{"compound": "trigonal Cd2SnAs2", "space_group": "P-3m1, trigonal", "method": "r2SCAN+rVV10", "formation enthalpy [eV/atom]": -0.09}
{"compound": "cubic Ta7Bi", "space_group": "Pm-3, cubic", "method": "r2SCAN", "formation enthalpy [eV/atom]": 0.05}
{"compound": "Nb3N2", "space_group": "R-3c", "method": "r2SCAN", "formation enthalpy [eV/atom]": -1.13}
{"compound": "orthorhombic YInN2", "space_group": "Pnma, orthorhombic", "method": "r2SCAN", "formation enthalpy [eV/atom]": -0.86}
{"compound": "SiSe", "space_group": "Cmcm", "method": "r2SCAN+rVV10", "formation enthalpy [eV/atom]": -0.33}
{"compound": "rhombohedral Bi2GeS5", "space_group": "R-3m, rhombohedral", "method": "r2SCAN+rVV10", "formation enthalpy [eV/atom]": -0.25}
{"compound": "triclinic AgCo2InTe6", "space_group": "P1, triclinic", "method": "r2SCAN+rVV10", "formation enthalpy [eV/atom]": -0.18}
{"compound": "monoclinic Y2Zr2O4NI3", "space_group": "P2_1/m, monoclinic", "method": "r2SCAN+rVV10", "formation enthalpy [eV/atom]": -2.81}
{"compound": "tetragonal WFe5B2", "space_group": "I4/mcm, tetragonal", "method": "r2SCAN", "formation enthalpy [eV/atom]": 0.20}
{"compound": "cubic K4FeTe3", "space_group": "P2_13, cubic", "method": "r2SCAN", "formation enthalpy [eV/atom]": -0.96}
{"compound": "tetragonal CuTiSbS4", "space_group": "I-42d, tetragonal", "method": "r2SCAN+rVV10", "formation enthalpy [eV/atom]": -0.84}
{"compound": "monoclinic EuPtTiTe5", "space_group": "P2_1/m, monoclinic", "method": "r2SCAN", "formation enthalpy [eV/atom]": -0.91}
{"compound": "orthorhombic Fe2Sc2OF10", "space_group": "Fmmm, orthorhombic", "method": "r2SCAN+U", "formation enthalpy [eV/atom]": -3.33}
{"compound": "monoclinic RhTiS3", "space_group": "P2_1/m, monoclinic", "method": "r2SCAN+rVV10", "formation enthalpy [eV/atom]": -1.12}
{"compound": "L12 TiPd3", "space_group": "Pm-3m", "lab value": "TiPd3 (P63/mmc): formation enthalpy = -260 kJ/mol", "method": "r2SCAN", "formation enthalpy [eV/atom]": -0.65}
{"compound": "trigonal CSb7", "space_group": "P321, trigonal", "method": "r2SCAN+rVV10", "formation enthalpy [eV/atom]": 0.01}
{"compound": "hexagonal InF3", "space_group": "P6_322, hexagonal", "system": "NM calculation", "lab value": "InF3 (R-3c): formation enthalpy = -3.0831 eV/atom (298 K)", "method": "r2SCAN", "formation enthalpy [eV/atom]": -2.80}
{"compound": "monoclinic SrCuCrF6", "space_group": "P2_1, monoclinic", "method": "r2SCAN+U", "formation enthalpy [eV/atom]": -3.03}
{"compound": "Nb6Si", "space_group": "Cmcm", "method": "r2SCAN", "formation enthalpy [eV/atom]": -0.21}
{"compound": "orthorhombic V2CrH6", "space_group": "Immm, orthorhombic", "system": "NM calculation", "method": "r2SCAN", "formation enthalpy [eV/atom]": -0.10}
{"compound": "Y2Zn2Se5", "space_group": "P-4m2", "method": "r2SCAN+rVV10", "formation enthalpy [eV/atom]": -1.56}
{"compound": "CsSr4YAs4", "space_group": "P21/m", "method": "r2SCAN", "formation enthalpy [eV/atom]": -1.21}
{"compound": "monoclinic GaTa5O14", "space_group": "P2/c, monoclinic", "system": "NM calculation", "method": "r2SCAN", "formation enthalpy [eV/atom]": -2.95}
{"compound": "Ni2Pd16B3", "space_group": "C2/m", "method": "r2SCAN", "formation enthalpy [eV/atom]": -0.15}
{"compound": "FeTaO4", "space_group": "P-1", "method": "r2SCAN+U+rVV10", "formation enthalpy [eV/atom]": -2.51}
{"compound": "Rb2La6SnGeTe6", "space_group": "Fm-3m", "method": "r2SCAN+rVV10", "formation enthalpy [eV/atom]": -1.50}
{"compound": "orthorhombic VCo3P3", "space_group": "Cmc2_1, orthorhombic", "system": "NM calculation", "method": "r2SCAN+rVV10", "formation enthalpy [eV/atom]": -0.54}
{"compound": "hexagonal FeRhGe", "space_group": "P-62m, hexagonal", "method": "r2SCAN", "formation enthalpy [eV/atom]": -0.23}
{"compound": "LaZr3N5", "space_group": "Cm", "method": "r2SCAN", "formation enthalpy [eV/atom]": -1.72}
{"compound": "triclinic AuGeSe3", "space_group": "P-1, triclinic", "method": "r2SCAN+rVV10", "formation enthalpy [eV/atom]": -0.15}
{"compound": "orthorhombic Sc6MnNi", "space_group": "Imm2, orthorhombic", "method": "r2SCAN", "formation enthalpy [eV/atom]": -0.12}
{"compound": "rhombohedral Sc3ZrN", "space_group": "R3m, rhombohedral", "method": "r2SCAN", "formation enthalpy [eV/atom]": -0.86}